PBE run on Ti2Na2Sb2O in I4/mmm, (001)-plane biaxial strain: +2.4% finished: density of states within about 0.2 eV of the Fermi level = 0.515 states/eV per atom, spin polarisation near the Fermi level = -12.56 %, largest spin moment on one atom = 0.248 μB, energy relative to the unstrained cell = 9.816 meV/atom, mean in-plane stress, positive in tension = 3.044 GPa
LDA run on ordered TlCl0.8I0.2 in P4/mmm (remark: doubtful: it includes the strain energy of another functional's geometry) finished: energy of formation = -0.9 eV per atom
EAM (force field) run on Bh PtCo finished: shear modulus (Hill average) = 59.62 GPa, Young's modulus (Hill average) = 165.3 GPa, elastic constant C11 = 336.4 GPa, elastic constant C12 = 225.5 GPa, elastic constant C13 = 187.8 GPa, elastic constant C33 = 311.6 GPa [measured: PtCo (phase not stated): Young's modulus = 196.13 GPa (tempered after quenching, partly ordered)]
Stillinger-Weber (force field) run on zinc blende ZnS in F-43m, ε_[110] = -1%, uniaxial finished: energy relative to the unstrained cell = 0.412 meV/atom, uniaxial stress, positive in tension = -0.699 GPa
r2SCAN run on V4TiHfH8 in I-4, 4 GPa finished: density of states within about 0.4 eV of the Fermi level = 0.455 states/eV per atom
PBE run on Fe2CdO4 in I41/amd, (001)-plane biaxial strain: -2% finished: net moment = 0.0 μB per atom
r2SCAN+D3(BJ) run on ordered GaSe0.625S0.375 in Cm finished: calculated band gap = 1.7 eV
revTPSS run on Ca3PbO4 in C2/m finished: hole mass (harmonic mean over directions) = 4.410 m_e
GFN1-xTB (tight binding) run on GeSi8C in Imm2 finished: shear modulus (Hill average) = 50.99 GPa, Young's modulus (Hill average) = 131.0 GPa, Poisson's ratio (Hill average) = 0.284, Vickers hardness (empirical estimate) = 7.700 GPa, longitudinal speed of sound in a polycrystal = 8.029 km/s
PET-MAD-S 1.6 (machine-learned potential) run on NiCu2O3 in P42/mmc finished: elastic constant C44 = 18.25 GPa
RPBE run on Ta2S5 in I4/mmm (remark: doubtful: it includes the strain energy of another functional's geometry) finished: energy relative to the C2/m structure = 171.8 meV/atom
PBE run on TiHfSi2C4 in P3m1, (0001)-plane biaxial strain: +3%, cell clamped out of plane finished: mean distance to the nearest neighbour = 1.993 Å, shortest distance from Si to its first shell of neighbours = 1.920 Å, longest distance from Si to its first shell of neighbours = 2.026 Å
PBE+D3(BJ) run on Sb2AlAs3 in I-4m2 finished: density of states within about 0.2 eV of the Fermi level = 0.302 states/eV per atom
PBEsol run on GaScYN3 in P3m1 finished: energy of formation = -1.3 eV per atom
PBEsol run on TiCd2 in P63/mmc finished: volume = 19 Å³ per atom
GLLB-SC run on NaH in Fm-3m, (001)-plane biaxial strain: -2.25%, cell clamped out of plane finished: calculated band gap = 8.0 eV
PET-MAD-S 1.6 (machine-learned potential) run on wurtzite CdSe in P63mc, (0001)-plane biaxial strain: -0.8% finished: volume = 29 Å³ per atom [measured: unstrained CdSe (P63mc): volume = 28.05 Å³/atom (diffraction)]
PBEsol run on antifluorite Li2S in Fm-3m, -2% biaxial strain in the (001) plane (remark: without LO-TO splitting) finished: top optical phonon = 408 cm⁻¹ [measured: unstrained Li2S (Fm-3m): highest zone-centre phonon = 373 cm⁻¹ (powder, Raman spectroscopy)]
PBE run on RuCo2Si6 in P-3m1, +1.5% uniaxial strain along [0001] finished: density of states within about 0.2 eV of the Fermi level = 0.347 states/eV per atom
PBE run on Ag2Y in I4/mmm, shear strain of +1.5% between the [110] and [001] directions finished: density of states within about 0.2 eV of the Fermi level = 0.428 states/eV per atom, mean Fermi velocity = 5.565 10⁵ m/s, energy relative to the unstrained cell = 0.415 meV/atom, shear stress = 0.432 GPa
MACE-MPA-0 (machine-learned potential) run on FeZrSr2O6 in Fm-3m, ε_[110] = +1.6%, uniaxial finished: energy relative to the unstrained cell = 1.573 meV/atom, uniaxial stress, positive in tension = 2.382 GPa
PBEsol run on Ta2CS in R-3m, (10-10)-plane biaxial strain: -1.2% finished: lattice constant a = 3.247 Å, lattice constant c = 17.64 Å, density = 12.70 g/cm³, mean distance to the nearest neighbour = 2.272 Å, shortest distance from C to its first shell of neighbours = 2.157 Å, longest distance from C to its first shell of neighbours = 2.173 Å
rigid-ion Morse (force field) run on zinc blende NiO in F-43m finished: volume = 12 Å³ per atom [measured: NiO (Fm-3m): volume = 9.11 Å³/atom (diffraction)]
PBE run on AlScInN3 in P3m1 finished: elastic Debye temperature = 665.1 K